Relaxed structures from a DFT study of interstitial P in MoSi2 (P6222)

They can include metastable forms and reference structures, such as a clean host or a free molecule. Learned potentials proposed many of the starting structures, and made any amorphous part.

A periodic cell (Mo24PSi48, charge -1), relaxed in HSE06 with forces of up to 0.20 eV/Å left:
73
Lattice="0 -7.9397 -6.5772 0 -7.9397 6.5772 -9.1679 0 -6.5772" pbc="T T T"
Si -8.092 -8.551 -10.995
Si -5.704 -8.628 -8.754
Mo -5.769 -5.975 -8.767
Mo -8.005 -9.947 -8.741
Si -8.04 -7.311 -8.748
Si -8.027 -4.645 -8.739
Si -6.97 -2.746 -6.681
Si -6.915 -13.246 -6.564
Si -4.596 -6.631 -6.564
Si -6.915 -5.31 -6.571
Mo -4.625 -4.007 -6.636
Mo -4.577 -11.956 -6.465
Si -6.92 -10.56 -6.46
Si -4.59 -9.205 -6.492
Mo -6.894 -7.96 -6.532
Mo -2.283 -7.832 -6.458
Mo -6.018 -1.841 -4.701
Si -3.265 -3.534 -4.63
Si -5.758 -15.218 -4.377
Mo -8.043 -13.892 -4.35
Si -5.782 -12.581 -4.365
Si -8.079 -8.592 -4.358
Si -3.461 -8.581 -4.35
Si -5.727 -7.289 -4.37
Mo -8.072 -5.996 -4.389
Si -5.822 -4.607 -4.438
Si -8.033 -3.319 -4.395
Si -8.035 -11.277 -4.348
Si -3.433 -11.268 -4.326
Mo -5.754 -9.925 -4.347
Mo -1.145 -9.927 -4.348
Si -1.143 -7.27 -4.342
Mo -3.446 -5.961 -4.325
Si -1.126 -4.65 -4.31
P -4.647 -2.736 -3.244
Si -3.468 -15.229 -2.158
Mo -1.167 -13.893 -2.19
Si -3.424 -12.581 -2.169
Si -5.783 -11.274 -2.211
Si -1.188 -11.278 -2.189
Mo -8.065 -9.933 -2.197
Mo -3.454 -9.929 -2.193
Si -5.739 -8.576 -2.186
Si -1.123 -8.595 -2.18
Si -8.085 -7.274 -2.199
Si -3.491 -7.295 -2.17
Mo -5.762 -5.963 -2.219
Mo -1.131 -5.999 -2.156
Si -8.089 -4.661 -2.227
Si -3.37 -4.618 -2.087
Si -1.174 -3.317 -2.135
Si -5.984 -3.558 -1.853
Mo -3.197 -1.86 -1.84
Si -2.284 -10.569 -0.064
Si -4.629 -9.204 -0.052
Mo -6.923 -7.827 -0.081
Si -0.017 -14.568 0.018
Si -2.308 -13.239 0.027
Mo -0.021 -11.915 0.026
Si -0.029 -9.249 0.019
Mo -2.316 -7.962 0
Si -0.012 -6.673 0.016
Si -4.601 -6.63 0.026
Si -2.3 -5.321 0.036
Mo -0.015 -4.023 0.025
Si -0.019 -1.27 0.021
Si -2.218 -2.752 0.135
Mo -1.21 -9.947 2.198
Si -3.505 -8.631 2.215
Si -1.176 -7.316 2.216
Mo -3.437 -5.978 2.227
Si -1.172 -4.648 2.205
Si -1.117 -8.563 4.465

A periodic cell (Mo24PSi48, charge -3, net moment 2 μB), relaxed in HSE06 with forces of up to 0.19 eV/Å left:
73
Lattice="0 -7.9397 -6.5772 0 -7.9397 6.5772 -9.1679 0 -6.5772" pbc="T T T"
Si -8.101 -8.593 -10.929
Mo -8.026 -9.944 -8.784
Si -5.721 -8.661 -8.765
Mo -5.776 -6 -8.802
Si -8.03 -7.307 -8.739
Si -7.988 -4.636 -8.725
Si -4.642 -6.788 -6.774
Mo -2.288 -8.044 -6.705
Si -6.886 -10.615 -6.583
Mo -6.859 -8.005 -6.586
Si -6.841 -5.25 -6.553
Si -6.875 -2.675 -6.551
Si -6.96 -13.21 -6.525
Mo -4.609 -11.9 -6.451
Si -4.594 -9.293 -6.55
Si -9.076 -6.716 -6.48
Mo -9.141 -3.913 -6.477
Mo -3.44 -5.97 -4.96
Mo -8.085 -13.899 -4.407
Si -8.055 -11.275 -4.379
Si -3.405 -11.247 -4.379
Mo -5.79 -9.941 -4.39
Si -8.008 -8.611 -4.375
Si -3.455 -8.548 -4.417
Si -5.683 -7.254 -4.414
Si -1.219 -7.22 -4.386
Mo -7.972 -5.978 -4.396
Si -5.627 -4.72 -4.358
Si -1.189 -4.68 -4.419
Si -3.42 -3.42 -4.414
Si -7.95 -3.345 -4.355
Si -5.736 -15.308 -4.338
Si -5.804 -12.562 -4.339
Mo -1.164 -9.874 -4.346
Mo -5.711 -2.044 -4.339
P -3.061 -6.191 -2.826
Mo -3.46 -9.981 -2.264
Si -3.453 -15.274 -2.243
Mo -1.109 -13.897 -2.229
Si -3.439 -12.554 -2.239
Si -5.783 -11.256 -2.2
Si -1.184 -11.221 -2.198
Mo -8.031 -9.953 -2.183
Si -5.868 -8.627 -2.241
Si -8.013 -4.649 -2.178
Si -5.768 -3.41 -2.185
Si -1.116 -3.359 -2.186
Mo -3.453 -2.044 -2.22
Si -1.161 -8.534 -2.147
Si -8.045 -7.273 -2.147
Mo -5.88 -5.997 -2.008
Mo -0.929 -5.933 -1.95
Si -3.375 -4.403 -1.842
Si -3.839 -7.68 -1.653
Si -2.234 -13.109 -0.194
Mo -4.592 -11.855 -0.109
Si -0.035 -14.635 0.008
Mo -0.004 -11.885 -0.022
Si -2.28 -10.566 -0.007
Si -4.642 -9.353 0.046
Si -0.005 -9.272 0.002
Si -2.247 -2.639 0.023
Si -0.01 -1.33 0.03
Mo -6.899 -8.022 0.096
Mo -2.183 -7.991 0.145
Si -2.233 -5.31 0.13
Si -4.679 -6.57 0.181
Mo -1.117 -9.956 2.223
Si -3.458 -8.653 2.194
Si -1.093 -7.304 2.236
Mo -3.45 -5.958 2.242
Si -1.152 -4.583 2.227
Si -1.083 -8.631 4.377

A periodic cell (Mo24PSi48, charge -3), relaxed in HSE06 with forces of up to 0.39 eV/Å left:
73
Lattice="0 -7.9397 -6.5772 0 -7.9397 6.5772 -9.1679 0 -6.5772" pbc="T T T"
Si -8.089 -8.603 -10.93
Mo -8.043 -9.924 -8.767
Si -5.71 -8.654 -8.754
Mo -5.741 -5.993 -8.803
Si -7.962 -7.319 -8.734
Si -7.931 -4.613 -8.705
Si -4.621 -6.782 -6.757
Mo -2.288 -8.057 -6.709
Mo -6.84 -8.017 -6.552
Si -6.98 -13.171 -6.504
Mo -4.617 -11.912 -6.45
Si -6.895 -10.594 -6.544
Si -4.586 -9.309 -6.543
Si -6.82 -5.242 -6.524
Mo -9.13 -3.91 -6.455
Si -6.872 -2.673 -6.542
Si -9.059 -6.74 -6.439
Mo -3.404 -5.967 -4.927
Mo -8.07 -13.91 -4.422
Si -8.053 -11.277 -4.359
Si -3.4 -11.238 -4.377
Mo -5.761 -9.94 -4.36
Si -8.009 -8.617 -4.361
Si -3.435 -8.54 -4.414
Si -5.651 -7.238 -4.391
Si -1.183 -7.242 -4.438
Mo -7.966 -5.984 -4.374
Si -1.166 -4.691 -4.392
Si -3.424 -3.409 -4.423
Si -5.737 -15.306 -4.348
Si -5.8 -12.561 -4.34
Mo -1.172 -9.871 -4.344
Si -5.594 -4.749 -4.302
Si -7.949 -3.347 -4.345
Mo -5.727 -2.032 -4.335
P -2.795 -6.126 -2.807
Si -3.455 -15.291 -2.243
Mo -1.125 -13.898 -2.227
Si -3.43 -12.553 -2.237
Si -5.768 -11.243 -2.187
Si -1.175 -11.223 -2.203
Mo -8.035 -9.963 -2.182
Mo -3.447 -9.925 -2.227
Si -5.866 -8.608 -2.22
Si -1.121 -8.506 -2.166
Si -8.054 -4.644 -2.161
Si -5.89 -3.357 -2.171
Si -1.153 -3.405 -2.184
Mo -3.474 -2.09 -2.218
Si -8.072 -7.298 -2.146
Si -3.841 -4.503 -2.064
Mo -5.93 -5.94 -1.955
Mo -0.758 -5.955 -1.928
Si -3.837 -7.576 -1.791
Si -2.24 -13.108 -0.184
Mo -4.583 -11.852 -0.104
Si -0.028 -14.644 -0.008
Mo -0.017 -11.866 -0.012
Si -2.289 -10.575 0.01
Si -4.629 -9.323 0.031
Si -0.015 -9.278 0.01
Si -2.263 -5.281 0.028
Si -2.264 -2.681 -0.017
Si -0.013 -1.352 0.031
Mo -6.909 -8.033 0.078
Mo -2.273 -7.998 0.102
Si -4.661 -6.598 0.159
Mo -1.123 -9.945 2.219
Si -3.468 -8.668 2.199
Si -1.112 -7.323 2.235
Mo -3.436 -5.982 2.223
Si -1.169 -4.602 2.203
Si -1.087 -8.659 4.382

A periodic cell (Mo24PSi48, charge +3, net moment 2 μB), relaxed in HSE06 with forces of up to 0.11 eV/Å left:
73
Lattice="0 -7.9397 -6.5772 0 -7.9397 6.5772 -9.1679 0 -6.5772" pbc="T T T"
P -9.163 -7.956 -12.131
Si -7.657 -8.527 -10.674
Si -7.974 -4.624 -8.771
Mo -8.025 -9.934 -8.745
Si -5.681 -8.577 -8.743
Si -8.056 -7.227 -8.7
Mo -5.711 -5.947 -8.741
Si -8.889 -14.235 -6.892
Si -6.779 -13.155 -6.563
Mo -9.166 -11.89 -6.585
Mo -4.583 -11.91 -6.569
Si -6.858 -10.593 -6.573
Si -4.601 -9.25 -6.585
Mo -2.322 -8.006 -6.595
Mo -6.879 -7.937 -6.576
Si -4.585 -6.651 -6.576
Si -6.874 -5.26 -6.572
Si -6.883 -2.656 -6.58
Mo -4.583 -3.972 -6.542
Si -5.629 -15.164 -4.392
Mo -7.958 -13.884 -4.355
Si -7.993 -11.265 -4.385
Mo -5.736 -9.926 -4.38
Mo -1.226 -9.933 -4.354
Si -3.538 -8.65 -4.387
Si -8.037 -8.602 -4.412
Si -5.725 -7.286 -4.389
Mo -3.442 -5.969 -4.388
Mo -8.034 -5.948 -4.394
Si -1.142 -4.658 -4.398
Si -5.779 -4.602 -4.388
Si -8.029 -3.28 -4.4
Si -3.393 -3.336 -4.388
Mo -5.728 -1.971 -4.388
Si -5.741 -12.544 -4.346
Si -3.433 -11.273 -4.345
Si -1.499 -7.341 -4.107
Si -8.004 -7.328 -2.277
Si -3.47 -15.231 -2.189
Mo -1.16 -13.89 -2.223
Si -3.43 -12.57 -2.164
Si -1.2 -11.256 -2.194
Si -5.743 -11.25 -2.164
Mo -8.012 -9.933 -2.223
Mo -3.463 -9.933 -2.162
Si -5.706 -8.589 -2.188
Si -3.491 -7.303 -2.169
Mo -5.715 -5.937 -2.219
Mo -1.15 -5.949 -2.166
Si -7.972 -4.588 -2.237
Si -3.438 -4.623 -2.192
Si -1.203 -3.354 -2.238
Si -5.735 -3.32 -2.192
Mo -3.458 -2.004 -2.218
Si -1.12 -8.649 -2.126
Si -0.293 -1.653 -0.326
Si -2.286 -13.224 -0.005
Si -2.294 -10.621 0.006
Si -4.584 -9.227 0.001
Si 0.001 -9.224 0.019
Mo -6.841 -7.867 -0.016
Mo -2.287 -7.942 0.002
Si -0.002 -6.655 0.022
Si -4.565 -6.629 -0.01
Si -2.31 -5.288 0.006
Mo 0 -3.992 -0.007
Si -2.393 -2.726 0.019
Mo -1.139 -9.928 2.182
Si -3.445 -8.593 2.188
Si -1.134 -7.275 2.164
Mo -3.439 -5.952 2.199
Si -1.179 -4.611 2.194
Si -1.172 -8.55 4.297

A periodic cell (Mo24PSi48, charge +3), relaxed in HSE06:
73
Lattice="0 -7.9397 -6.5772 0 -7.9397 6.5772 -9.1679 0 -6.5772" pbc="T T T"
P -9.164 -7.957 -12.089
Si -7.635 -8.521 -10.682
Mo -8.019 -9.925 -8.752
Mo -5.715 -5.943 -8.751
Si -7.989 -4.629 -8.785
Si -5.677 -8.573 -8.743
Si -8.057 -7.22 -8.719
Si -8.891 -14.227 -6.864
Si -6.769 -13.151 -6.57
Mo -9.159 -11.87 -6.585
Mo -4.583 -11.91 -6.565
Si -6.859 -10.59 -6.576
Si -4.605 -9.243 -6.582
Mo -2.332 -7.971 -6.575
Mo -6.878 -7.936 -6.573
Si -4.589 -6.647 -6.574
Si -6.876 -5.267 -6.578
Si -6.879 -2.661 -6.582
Mo -4.582 -3.97 -6.541
Si -5.624 -15.161 -4.392
Mo -7.965 -13.85 -4.413
Si -5.741 -12.542 -4.354
Si -7.997 -11.255 -4.382
Si -3.432 -11.276 -4.356
Mo -1.209 -9.962 -4.412
Mo -5.738 -9.924 -4.385
Si -3.545 -8.653 -4.388
Si -8.043 -8.597 -4.406
Si -5.73 -7.287 -4.384
Mo -3.453 -5.966 -4.386
Mo -8.031 -5.949 -4.39
Si -5.781 -4.605 -4.385
Si -1.14 -4.65 -4.396
Si -8.029 -3.29 -4.397
Si -3.389 -3.332 -4.386
Mo -5.717 -1.975 -4.386
Si -1.524 -7.35 -4.117
Si -8.014 -7.333 -2.254
Si -3.461 -15.225 -2.184
Mo -1.147 -13.89 -2.215
Si -3.426 -12.566 -2.169
Si -5.747 -11.254 -2.169
Si -1.185 -11.249 -2.208
Mo -8.025 -9.93 -2.216
Mo -3.459 -9.938 -2.175
Si -5.717 -8.596 -2.182
Si -3.496 -7.308 -2.168
Mo -1.158 -5.96 -2.174
Mo -5.717 -5.94 -2.206
Si -7.968 -4.585 -2.232
Si -3.441 -4.626 -2.191
Si -1.209 -3.359 -2.234
Si -5.732 -3.317 -2.192
Mo -3.459 -2.002 -2.206
Si -1.119 -8.654 -2.144
Si -0.29 -1.659 -0.299
Si -2.291 -13.216 -0.006
Si -2.291 -10.613 0
Si -4.579 -9.231 0.002
Si 0.001 -9.218 0.014
Mo -6.832 -7.907 0.008
Mo -2.289 -7.942 0.006
Si -0.002 -6.661 0.017
Si -4.561 -6.636 -0.005
Si -2.309 -5.29 0.002
Mo -0.009 -4.009 -0.009
Si -2.401 -2.729 0.008
Mo -1.141 -9.927 2.188
Si -3.441 -8.593 2.195
Si -1.127 -7.281 2.17
Mo -3.435 -5.954 2.195
Si -1.174 -4.622 2.195
Si -1.163 -8.545 4.32

A periodic cell (Mo24PSi48, charge +2, net moment 1 μB), relaxed in DD-RSH-CAM:
73
Lattice="0 -7.9397 -6.5772 0 -7.9397 6.5772 -9.1679 0 -6.5772" pbc="T T T"
P -9.16 -7.968 -12.136
Si -7.651 -8.513 -10.69
Si -7.981 -4.625 -8.775
Mo -8.015 -9.924 -8.749
Si -5.682 -8.574 -8.747
Si -8.061 -7.223 -8.717
Mo -5.707 -5.945 -8.739
Si -8.88 -14.229 -6.866
Si -6.771 -13.15 -6.564
Mo -9.163 -11.87 -6.586
Mo -4.583 -11.909 -6.571
Si -6.857 -10.586 -6.575
Si -9.166 -9.221 -6.565
Si -4.602 -9.246 -6.585
Mo -2.339 -7.995 -6.585
Mo -6.882 -7.935 -6.575
Si -4.585 -6.65 -6.575
Si -6.875 -5.262 -6.577
Si -6.885 -2.655 -6.58
Mo -4.582 -3.971 -6.536
Si -5.626 -15.157 -4.393
Mo -7.949 -13.845 -4.37
Si -7.996 -11.258 -4.382
Mo -1.237 -9.968 -4.366
Mo -5.737 -9.922 -4.379
Si -3.54 -8.654 -4.386
Si -8.041 -8.596 -4.406
Si -5.728 -7.286 -4.386
Mo -3.45 -5.968 -4.391
Mo -8.034 -5.949 -4.394
Si -1.135 -4.658 -4.396
Si -5.782 -4.602 -4.386
Si -8.036 -3.28 -4.398
Si -3.389 -3.337 -4.386
Mo -5.719 -1.973 -4.389
Si -5.743 -12.54 -4.347
Si -3.432 -11.276 -4.347
Si -1.499 -7.352 -4.128
Si -8.013 -7.329 -2.258
Si -3.463 -15.23 -2.185
Mo -1.147 -13.889 -2.218
Si -3.428 -12.571 -2.164
Si -1.195 -11.255 -2.197
Si -5.745 -11.249 -2.163
Mo -8.024 -9.933 -2.219
Mo -3.468 -9.935 -2.16
Si -5.713 -8.591 -2.184
Si -3.488 -7.305 -2.173
Mo -1.164 -5.962 -2.17
Mo -5.713 -5.936 -2.219
Si -7.97 -4.586 -2.232
Si -3.44 -4.628 -2.195
Si -1.207 -3.358 -2.234
Si -5.734 -3.316 -2.196
Mo -3.462 -2.005 -2.218
Si -1.117 -8.651 -2.144
Si -0.308 -1.665 -0.307
Si -2.284 -13.222 -0.005
Si -2.292 -10.617 0.001
Si -4.583 -9.226 0.001
Mo -6.82 -7.875 -0.006
Mo -2.284 -7.944 0.003
Si -0.003 -6.658 0.016
Si -4.563 -6.633 -0.01
Si -2.311 -5.293 0.004
Mo -0.001 -4.012 -0.01
Si -2.402 -2.731 0.017
Mo -1.139 -9.927 2.182
Si -3.442 -8.592 2.191
Si -1.13 -7.28 2.17
Mo -3.437 -5.955 2.2
Si -1.176 -4.617 2.197
Si -1.164 -8.549 4.315

A periodic cell (Mo24PSi48, charge +1), relaxed in DD-RSH-CAM with forces of up to 0.35 eV/Å left:
73
Lattice="0 -7.9397 -6.5772 0 -7.9397 6.5772 -9.1679 0 -6.5772" pbc="T T T"
Si -8.031 -8.569 -10.931
Mo -8.141 -5.912 -10.58
Mo -8.029 -9.951 -8.752
Si -5.719 -8.614 -8.708
Si -8.104 -7.347 -8.654
Mo -5.71 -5.96 -8.701
Si -7.985 -4.55 -8.635
Si -6.776 -12.617 -7.154
Mo -4.55 -11.874 -6.559
Si -4.562 -9.259 -6.56
Mo -2.273 -7.963 -6.572
Si -4.545 -6.661 -6.57
Si -6.857 -2.72 -6.598
Si -9.16 -1.34 -6.563
Mo -9.149 -11.958 -6.545
Si -6.898 -10.446 -6.482
Mo -6.876 -7.949 -6.542
Si -6.874 -5.29 -6.545
Mo -4.573 -3.975 -6.547
P -7.045 -14.151 -5.841
Si -3.406 -11.274 -4.375
Mo -5.707 -9.927 -4.365
Mo -1.148 -9.948 -4.372
Si -8.054 -8.613 -4.369
Si -3.43 -8.611 -4.375
Si -5.692 -7.307 -4.411
Mo -8.03 -5.973 -4.401
Mo -3.417 -5.978 -4.406
Si -5.748 -4.621 -4.393
Si -8.006 -3.279 -4.416
Si -3.416 -3.333 -4.376
Mo -5.755 -1.957 -4.392
Si -5.711 -15.283 -4.259
Si -5.741 -12.555 -4.308
Si -8.007 -11.288 -4.34
Si -1.144 -7.301 -4.35
Si -1.2 -4.623 -4.323
Si -8.179 -4.615 -2.364
Si -5.623 -8.622 -2.267
Mo -5.658 -5.979 -2.285
Si -5.689 -3.26 -2.273
Si -3.47 -15.25 -2.192
Mo -1.161 -13.92 -2.209
Si -3.428 -12.597 -2.18
Si -5.736 -11.259 -2.169
Si -1.19 -11.269 -2.169
Mo -8.063 -9.965 -2.226
Mo -3.402 -9.964 -2.2
Si -1.136 -8.62 -2.186
Si -8.038 -7.318 -2.235
Si -3.425 -7.298 -2.198
Si -3.411 -4.639 -2.192
Si -1.165 -3.33 -2.176
Mo -3.449 -1.992 -2.194
Mo -1.225 -5.976 -2.116
Mo -6.788 -8.171 -0.221
Si -0.052 -14.625 -0.017
Si -2.296 -13.224 0.014
Si -2.282 -10.632 0.017
Si -4.553 -9.298 -0.025
Si -0.038 -9.245 0.014
Mo -2.296 -7.979 0.019
Si -4.57 -6.687 -0.043
Si -0.026 -6.647 0.033
Si -2.322 -5.274 0.022
Mo -0.005 -3.977 0.037
Si -2.278 -2.673 -0.001
Mo -1.167 -9.941 2.188
Si -3.462 -8.617 2.182
Si -1.156 -7.319 2.197
Mo -3.473 -5.984 2.184
Si -1.187 -4.636 2.196
Si -1.12 -8.62 4.393

A periodic cell (Mo24PSi48, net moment 1 μB), relaxed in DD-RSH-CAM with forces of up to 0.19 eV/Å left:
73
Lattice="0 -7.9397 -6.5772 0 -7.9397 6.5772 -9.1679 0 -6.5772" pbc="T T T"
Si -8.079 -8.566 -10.997
Mo -8.031 -9.931 -8.773
Si -5.716 -8.569 -8.757
Si -8.057 -7.304 -8.765
Mo -5.747 -5.98 -8.779
Si -8.009 -4.651 -8.745
Si -6.93 -2.758 -6.695
Mo -6.873 -7.957 -6.556
Si -4.572 -6.627 -6.567
Si -6.891 -5.304 -6.576
Mo -9.156 -4.016 -6.558
Si -6.926 -13.293 -6.509
Mo -4.544 -11.961 -6.457
Si -4.574 -9.241 -6.517
Mo -2.277 -7.872 -6.49
Si -6.981 -10.488 -6.396
Mo -5.885 -1.902 -4.745
Si -3.394 -3.32 -4.484
Si -5.721 -15.228 -4.395
Si -5.766 -12.578 -4.363
Mo -5.736 -9.92 -4.354
Mo -1.141 -9.928 -4.361
Si -8.068 -8.59 -4.367
Si -3.455 -8.574 -4.364
Si -5.717 -7.288 -4.383
Si -1.142 -7.263 -4.357
Mo -8.057 -5.995 -4.411
Si -5.775 -4.623 -4.418
Si -8.008 -3.325 -4.409
Mo -8.042 -13.893 -4.346
Si -8.043 -11.293 -4.333
Si -3.415 -11.269 -4.33
Mo -3.461 -5.907 -4.343
Si -1.175 -4.619 -4.35
P -4.979 -2.718 -2.939
Si -8.177 -4.695 -2.266
Si -3.449 -15.247 -2.171
Mo -1.169 -13.906 -2.193
Si -3.416 -12.588 -2.174
Si -5.753 -11.277 -2.209
Si -1.195 -11.264 -2.184
Mo -8.044 -9.943 -2.2
Mo -3.441 -9.923 -2.203
Si -5.737 -8.579 -2.194
Si -1.125 -8.595 -2.195
Si -8.064 -7.288 -2.198
Si -3.477 -7.283 -2.193
Mo -5.749 -6.002 -2.208
Mo -1.147 -5.977 -2.18
Si -3.386 -4.603 -2.122
Si -1.133 -3.321 -2.147
Mo -3.182 -1.935 -1.922
Si -6.216 -3.688 -1.636
Si -4.593 -9.185 -0.09
Si -0.017 -14.574 0.015
Si -2.311 -13.227 0.03
Mo -4.59 -11.942 -0.041
Mo -0.018 -11.925 0.032
Si -2.293 -10.6 -0.036
Si -0.045 -9.24 0.003
Mo -6.916 -7.854 -0.036
Mo -2.298 -7.948 -0.02
Si -0.001 -6.659 -0.002
Si -4.574 -6.626 0.019
Si -2.288 -5.315 0.026
Si -0.008 -1.287 0.01
Si -2.215 -2.737 0.117
Mo -1.189 -9.925 2.175
Si -3.475 -8.623 2.192
Si -1.167 -7.307 2.198
Mo -3.423 -5.975 2.219
Si -1.161 -4.642 2.197
Si -1.096 -8.577 4.419

A periodic cell (Mo24PSi48, charge -1), relaxed in DD-RSH-CAM with forces of up to 0.12 eV/Å left:
73
Lattice="0 -7.9397 -6.5772 0 -7.9397 6.5772 -9.1679 0 -6.5772" pbc="T T T"
Si -8.094 -8.55 -10.992
Si -5.705 -8.63 -8.755
Mo -5.768 -5.974 -8.767
Mo -8.008 -9.947 -8.742
Si -8.039 -7.31 -8.748
Si -8.027 -4.646 -8.739
Si -6.969 -2.745 -6.683
Si -6.915 -13.246 -6.565
Si -4.596 -6.63 -6.564
Si -6.914 -5.311 -6.571
Mo -4.625 -4.003 -6.634
Mo -4.576 -11.953 -6.463
Si -6.921 -10.558 -6.458
Si -4.591 -9.207 -6.493
Mo -6.893 -7.959 -6.532
Mo -2.283 -7.837 -6.459
Mo -6.021 -1.839 -4.701
Si -3.259 -3.532 -4.631
Si -5.759 -15.217 -4.376
Mo -8.042 -13.891 -4.353
Si -5.78 -12.581 -4.365
Si -8.077 -8.592 -4.358
Si -5.728 -7.288 -4.37
Mo -8.071 -5.997 -4.39
Si -5.82 -4.607 -4.435
Si -8.036 -3.318 -4.396
Si -8.036 -11.275 -4.347
Si -3.434 -11.267 -4.325
Mo -5.753 -9.925 -4.347
Mo -1.147 -9.925 -4.348
Si -3.46 -8.582 -4.35
Si -1.145 -7.27 -4.342
Mo -3.447 -5.963 -4.329
Si -1.123 -4.651 -4.31
P -4.649 -2.737 -3.244
Si -3.468 -15.228 -2.158
Mo -1.17 -13.893 -2.189
Si -3.425 -12.583 -2.169
Si -5.781 -11.273 -2.211
Si -1.188 -11.277 -2.19
Mo -8.063 -9.934 -2.198
Mo -3.455 -9.929 -2.194
Si -5.739 -8.577 -2.186
Si -1.125 -8.595 -2.179
Si -8.084 -7.274 -2.199
Si -3.49 -7.294 -2.17
Mo -5.762 -5.963 -2.218
Mo -1.132 -6 -2.157
Si -8.093 -4.663 -2.226
Si -3.373 -4.618 -2.09
Si -1.172 -3.317 -2.133
Si -5.99 -3.556 -1.849
Mo -3.195 -1.861 -1.842
Si -2.282 -10.567 -0.065
Si -4.628 -9.206 -0.052
Mo -6.921 -7.831 -0.079
Si -0.016 -14.569 0.018
Si -2.308 -13.238 0.027
Mo -0.021 -11.916 0.027
Si -0.029 -9.249 0.02
Mo -2.317 -7.961 0.003
Si -0.011 -6.672 0.016
Si -4.601 -6.628 0.025
Si -2.3 -5.323 0.035
Mo -0.013 -4.023 0.026
Si -0.018 -1.274 0.021
Si -2.217 -2.753 0.136
Mo -1.208 -9.946 2.199
Si -3.505 -8.633 2.217
Si -1.177 -7.315 2.216
Mo -3.438 -5.978 2.225
Si -1.171 -4.649 2.205
Si -1.114 -8.563 4.463

A periodic cell (Mo24PSi48, charge -2, net moment 1 μB), relaxed in DD-RSH-CAM with forces of up to 0.39 eV/Å left:
73
Lattice="0 -7.9397 -6.5772 0 -7.9397 6.5772 -9.1679 0 -6.5772" pbc="T T T"
Si -8.095 -8.595 -10.93
Mo -8.034 -9.94 -8.779
Si -5.721 -8.659 -8.76
Mo -5.765 -5.994 -8.807
Si -8.024 -7.304 -8.741
Si -7.986 -4.637 -8.724
Si -4.646 -6.788 -6.778
Mo -2.288 -8.038 -6.697
Si -6.881 -10.615 -6.578
Mo -6.865 -8.009 -6.579
Si -6.843 -5.254 -6.551
Si -6.957 -13.209 -6.527
Si -4.592 -9.297 -6.546
Si -9.084 -6.71 -6.483
Mo -9.142 -3.917 -6.478
Si -6.876 -2.675 -6.549
Mo -4.609 -11.899 -6.444
Mo -3.445 -5.962 -4.973
Mo -8.08 -13.899 -4.405
Si -8.052 -11.277 -4.375
Si -3.401 -11.238 -4.372
Mo -5.769 -9.947 -4.376
Si -8.01 -8.612 -4.37
Si -3.447 -8.544 -4.411
Si -5.681 -7.256 -4.418
Si -1.215 -7.216 -4.396
Mo -7.976 -5.985 -4.395
Si -5.632 -4.721 -4.356
Si -1.188 -4.681 -4.419
Si -3.432 -3.42 -4.403
Si -7.953 -3.342 -4.353
Si -5.739 -15.306 -4.337
Si -5.804 -12.565 -4.341
Mo -1.169 -9.875 -4.346
Mo -5.717 -2.038 -4.34
P -3.04 -6.183 -2.845
Si -3.446 -15.277 -2.242
Mo -1.109 -13.896 -2.231
Si -3.439 -12.558 -2.235
Si -5.783 -11.258 -2.192
Si -1.167 -11.224 -2.194
Mo -8.035 -9.954 -2.183
Mo -3.443 -9.953 -2.22
Si -5.878 -8.633 -2.238
Si -1.147 -8.523 -2.17
Si -8.009 -4.652 -2.177
Si -5.773 -3.403 -2.184
Si -1.119 -3.357 -2.19
Mo -3.453 -2.038 -2.22
Si -8.044 -7.274 -2.146
Mo -5.859 -5.992 -2.01
Mo -0.926 -5.936 -1.954
Si -3.396 -4.4 -1.852
Si -3.852 -7.664 -1.691
Si -2.229 -13.118 -0.198
Mo -4.593 -11.86 -0.103
Si -0.029 -14.633 0.006
Mo -0.002 -11.889 -0.021
Si -2.286 -10.592 0.027
Si -4.64 -9.345 0.049
Si -0.007 -9.282 0
Si -2.248 -2.64 0.019
Si -0.01 -1.332 0.03
Mo -6.9 -8.02 0.094
Mo -2.26 -8.001 0.118
Si -2.237 -5.304 0.123
Si -4.67 -6.569 0.181
Mo -1.121 -9.947 2.213
Si -3.466 -8.659 2.198
Si -1.097 -7.317 2.234
Mo -3.434 -5.973 2.231
Si -1.143 -4.585 2.229
Si -1.086 -8.635 4.382
